{"compound": "KAsF6", "space_group": "C2/m", "system": "(010) surface plane, film thickness 11.5 Å", "method": "DFT-PBEsol", "ionization potential [eV]": 9.5}
{"compound": "Y2C3N6", "space_group": "C2/m", "system": "point defect Ru_{Y}, 1 of 6 replaced", "method": "DFT-HSE06", "computed largest energy gap near the Fermi level [eV]": 1.827, "computed gap between the highest occupied and lowest unoccupied levels [eV]": 1.827, "total spin magnetic moment of the cell [μ_B]": 1, "largest single-site spin moment (m_max) [μ_B]": 0.848}
{"compound": "La3Rh2Ag2Ge4", "space_group": "Immm", "system": "point defect Pt_{Ag}, 1 of 6 replaced", "method": "r²SCAN+SOC", "remark": "doubtful: it includes the strain energy of another functional's geometry", "energy of substitution [eV]": -1.7}
{"compound": "La5YSb6", "space_group": "C2/m", "system": "(010) surface plane, film thickness 6.8 Å", "method": "DFT-HSE06", "work function Φ [eV]": 3.6}
{"compound": "CsKS", "space_group": "P4/nmm", "method": "DFT-HSE06", "formation energy from the elements [eV per atom]": -1.1}
{"compound": "ZrInSn2", "space_group": "P4/mmm", "system": "(110) surface, 10.9 Å film", "method": "DFT-r2SCAN", "mean density of states in a window of roughly ±0.2 eV centred on EF [states/eV per atom]": 0.532}
{"compound": "MnNi2Cu", "space_group": "I4/mmm", "method": "PET-OMat-S (machine-learned potential)", "single-crystal elastic constant C44 [GPa]": 113.9, "Voigt-Reuss-Hill Poisson ratio ν_VRH": 0.155, "polycrystalline longitudinal sound velocity [km s⁻¹]": 4.570, "speed of sound (shear waves, polycrystal) [km s⁻¹]": 2.919, "elastic Debye temperature θD [K]": 423.4}
{"compound": "TaAsTe", "space_group": "Immm", "system": "(100) surface plane, film thickness 7.1 Å", "method": "DFT-PBEsol", "surface formation energy [J m-2]": 1.2}
{"compound": "double perovskite Sr2AlTaO6", "space_group": "Fm-3m", "system": "Rb substituting for Sr, 1 in 8", "method": "MACE-MPA-0 (machine-learned potential)", "energy of substitution [eV]": 4.2}
{"compound": "LiNbFeSn", "space_group": "F-43m", "system": "(110) surface plane, film thickness 6.5 Å", "method": "r²SCAN+rVV10", "remark": "doubtful: it includes the strain energy of another functional's geometry", "surface formation energy [J m-2]": 1.7}
{"compound": "LiGaMn2O6", "space_group": "R3", "system": "neutral point defect Va_{Li}, relative to the pure elements, supercell of 40 atoms", "method": "DFT-PBEsol", "formation enthalpy [eV]": 4.5}
{"compound": "Zn3Se2Te", "space_group": "P3m1", "method": "DFT-HSE06", "computed largest energy gap near the Fermi level [eV]": 1.529, "computed gap between the highest occupied and lowest unoccupied levels [eV]": 1.529}
{"compound": "TiCoSn", "space_group": "Pnma", "system": "(100) surface plane, film thickness 12.4 Å", "method": "SevenNet-l3i5 (machine-learned potential)", "surface formation energy [J m-2]": 1.4}
{"compound": "TiCu3Ni2", "space_group": "R3m", "method": "DFT-r2SCAN", "average volume per atom [A^3/atom]": 12}
{"compound": "Hf3Fe2In", "space_group": "P4/mmm", "system": "(110) surface, 12.9 Å film", "method": "DFT-HSE06", "work function Φ [eV]": 4.4}
{"compound": "ZnBiO3", "space_group": "P-1", "method": "DSH+SOC", "remark": "doubtful", "computed largest energy gap near the Fermi level [eV]": 2.587}
{"compound": "YSi2", "space_group": "P6/mmm", "system": "point defect Sb_{Y}, 1 of 8 replaced", "method": "r²SCAN+D3(BJ)-ATM", "remark": "doubtful", "energy of substitution [eV]": 4.7}
{"compound": "Pd3Au3Ag", "space_group": "P63/m", "method": "r²SCAN+SOC", "mean density of states in a window of roughly ±0.4 eV centred on EF [states/eV per atom]": 0.594}
{"compound": "Zr2TiRh3", "space_group": "Immm", "method": "DFT-PBEsol", "mean density of states in a window of roughly ±0.4 eV centred on EF [states/eV per atom]": 0.570}
{"compound": "Y2ZnAl", "space_group": "Fm-3m", "system": "(110) surface plane, film thickness 10.0 Å", "method": "HISS", "remark": "doubtful: it includes the strain energy of another functional's geometry", "surface formation energy [J m-2]": 1.2}
{"compound": "NbSnS3Se", "space_group": "Ima2", "method": "PET-OMat-S (machine-learned potential)", "average volume per atom [A^3/atom]": 25}
{"compound": "CaIrO3-type MgGeO3", "system": "point defect In_{Ge}, 16.7% In substitution", "method": "DFT-r2SCAN", "total spin magnetic moment of the cell [μ_B]": 1, "largest single-site spin moment (m_max) [μ_B]": 0.175}
{"compound": "Sc6PtTe2", "space_group": "P31m", "system": "neutral N interstitial, 27-atom cell", "method": "optB88-vdW", "mean density of states in a window of roughly ±0.4 eV centred on EF [states/eV per atom]": 0.977}
{"compound": "MgAu2Ga", "space_group": "P63/mmc", "method": "DFT-r2SCAN", "mean density of states in a window of roughly ±0.4 eV centred on EF [states/eV per atom]": 0.203}
{"compound": "Pd3Sn", "space_group": "I4/mmm", "method": "SOGGA", "mean density of states in a window of roughly ±0.2 eV centred on EF [states/eV per atom]": 0.355, "mean magnitude of the group velocity on the Fermi surface [10⁵ m/s]": 7.753}
{"compound": "Cu4CoSnSiS7", "space_group": "P1", "method": "r²SCAN+rVV10", "remark": "not the ground state; doubtful: it includes the strain energy of another functional's geometry", "ΔH_mix relative to Cu4CoSi2S7 (C2) and Cu4CoSn2S7 (C2) [meV per atom]": 2.629}
{"compound": "Ti2NbMo3", "space_group": "Amm2", "method": "DFT (LDA)", "remark": "doubtful: it includes the strain energy of another functional's geometry", "formation energy from the elements [eV per atom]": -0.1}
{"compound": "MoPt3Ni3", "space_group": "P63/m", "system": "(0001) surface plane, film thickness 6.4 Å", "method": "DFT-HSE06", "remark": "doubtful: it includes the strain energy of another functional's geometry", "surface formation energy [J m-2]": 1.9}
{"compound": "In2MnNiO6", "space_group": "P21/c", "system": "(010) surface, 10.6 Å film", "method": "DFT-HSE06", "conduction band minimum below the vacuum level [eV]": 4.5}
{"compound": "L12 TaRh3", "space_group": "Pm-3m", "method": "MS1", "average volume per atom [A^3/atom]": 14, "experiment": "volume = 14.38 Å³/atom (diffraction)"}
{"compound": "Fe5Al8", "space_group": "I-43m", "system": "Co substituting for Fe (12-fold site), 1 in 10", "method": "HSE12s", "mean density of states in a window of roughly ±0.4 eV centred on EF [states/eV per atom]": 0.271, "spin polarization P close to the Fermi level [%]": -9.61, "total spin magnetic moment of the cell [μ_B]": 23.47, "largest single-site spin moment (m_max) [μ_B]": 3.025}
{"compound": "SrSc2In3", "space_group": "P4/mmm", "system": "point defect Pb_{In} (14-fold site), 1 of 12 replaced", "method": "r²SCAN+SOC", "mean density of states in a window of roughly ±0.4 eV centred on EF [states/eV per atom]": 0.694}